{"compound": "SbSeBr", "space_group": "Pnma", "method": "PBE+D3", "volume [Å³ per atom]": 29.8}
{"compound": "TaTiCSi", "space_group": "R3m", "method": "PBE", "formation energy [eV per atom]": -0.59}
{"compound": "Mo₃Ti₃C₅", "space_group": "Cm", "method": "PBE", "volume [Å³ per atom]": 11.1}
{"compound": "ZrO₂", "space_group": "Ccce", "system": "same cell size and shape as TiO₂", "method": "PBEsol", "mean distance to the nearest neighbour [Å]": 1.993, "mean distance from the Zr site to its 6 nearest neighbours [Å]": 2.112}
{"compound": "ScAlN2", "space_group": "P4/mmm", "system": "on the lattice of ScGaN2", "method": "PBE0", "calculated smallest direct gap [eV]": 2.694}
{"compound": "HgNiLaSi", "space_group": "Cmmm", "system": "ε_biax = +2% in the (001) plane", "method": "PBEsol", "density of states within about 0.2 eV of the Fermi level [states/eV per atom]": 0.706}
{"compound": "HgVZr", "space_group": "I4mm", "method": "PBEsol", "volume [Å³ per atom]": 18.3}
{"compound": "Nb₂ZrBa₃O₉", "space_group": "Cmmm", "method": "TPSS", "calculated band gap [eV]": 0.00}
{"compound": "rutile GeO₂", "space_group": "P4₂/mnm", "experiment": "volume = 9.22 Å³/atom (diffraction)", "method": "PBEsol", "volume [Å³ per atom]": 9.4}
{"compound": "Ni₂As₂VO₈", "space_group": "P2₁/c", "method": "r²SCAN", "largest spin moment on one atom [μB]": 2.590}
{"compound": "CdIn2GeO6", "space_group": "P-6m2", "system": "at 15 GPa", "method": "LAK", "volume [Å³ per atom]": 12.3}
{"compound": "MoSi₂C₃", "space_group": "P3m1", "method": "WC", "volume [Å³ per atom]": 11.3}
{"compound": "AlScO₃", "space_group": "Cm", "method": "PBE", "remark": "doubtful", "electron effective mass [electron masses]": 1.28}
{"compound": "YNaC₂O₆", "space_group": "C2", "system": "[100] axis strained uniaxially by +0.8%", "method": "PBE", "lattice constant a [Å]": 7.053, "lattice constant b [Å]": 5.097, "lattice constant c [Å]": 7.509, "density [g/cm³]": 3.072, "mean distance to the nearest neighbour [Å]": 1.509, "shortest distance from Na to its first shell of neighbours [Å]": 2.392}
{"compound": "TaZrPb₂O₆", "space_group": "P4/mmm", "system": "at a pressure of 4 GPa", "method": "r²SCAN", "change in volume [%]": -2.043}
{"compound": "In₃AsSb₂", "space_group": "I-4m2", "method": "LDA", "volume [Å³ per atom]": 31.6}